First-principles data

Task: estimate the r²SCAN result for monoclinic V4Pd4AgAu3 in C2 ((001)-plane biaxial strain: -0.5%) (remark: doubtful).
Answer: volume 15.3 Å³/atom

Task: estimate the r2SCAN+D3(BJ) result for C2H9N4O4As in Cc (remark: doubtful).
Answer: hole mass (harmonic mean over directions) 4.291 m_e

Q: What does PBEsol give for tetragonal Ta5V2 in I4/mmm?
A: The density of states within about 0.2 eV of the Fermi level is 1.397 states/eV per atom.

Task: estimate the r²SCAN result for tetragonal TaMoCo5Ni in P4/mmm.
Answer: lattice constant a 3.605 Å, lattice constant c 7.115 Å, density 11.32 g/cm³ and mean distance to the nearest neighbour 2.518 Å

Q: What does PBEsol give for tetragonal Sr2TaNbN2O4 in P4cc (at p = 5 GPa)?
A: The mean electron effective mass is 0.52 m_e.

Task: estimate the r²SCAN result for Ni2InCuSn4 in P-3m1 (on the lattice of Ni2PdCuSn4).
Answer: density of states within about 0.2 eV of the Fermi level 0.369 states/eV per atom, shear modulus (Hill average) 49.19 GPa, Young's modulus (Hill average) 131.4 GPa, elastic constant C11 199.8 GPa, elastic constant C12 118.0 GPa and elastic constant C13 96.46 GPa

Task: estimate the HSE06 result for monoclinic ordered Sr0.5Ca0.5P2 in C2 (at p = 2 GPa).
Answer: computed band gap 0.00 eV

Task: estimate the HSE06+D3 result for monoclinic C22F14 in P21/c ((010)-plane biaxial strain: -1%).
Answer: lattice constant a 15.26 Å, lattice constant b 4.598 Å, lattice constant c 11.48 Å, density 2.188 g/cm³, mean distance to the nearest neighbour 1.345 Å and shortest distance from F to its first shell of neighbours 1.325 Å
When C22F14 (P21/c) is measured, a = 15.51, b = 4.49, c = 11.449 Å (single crystal, single-crystal diffraction, on the paper's own axes).

Task: estimate the r²SCAN result for B2 RhAl in Pm-3m (+1.5% biaxial strain in the (001) plane).
Answer: volume 13.5 Å³/atom

Task: estimate the PBEsol result for trigonal Cd5HgS5Te in P3m1 (remark: without LO-TO splitting).
Answer: highest zone-center phonon frequency 294 cm-1

Task: estimate the PBEsol result for orthorhombic Ru6Al5Si in Cmmm.
Answer: density 8.199 g/cm³, mean distance to the nearest neighbour 2.537 Å, lattice constant a 4.188 Å, lattice constant b 12.57 Å, lattice constant c 5.923 Å and mean distance from the Ru site to its 14 nearest neighbours 2.735 Å

Q: What does PBEsol give for orthorhombic ordered Cd0.5Hg0.5S in Pna21 ((001)-plane biaxial strain: +1.5%)?
A: The volume is 25.4 Å³/atom.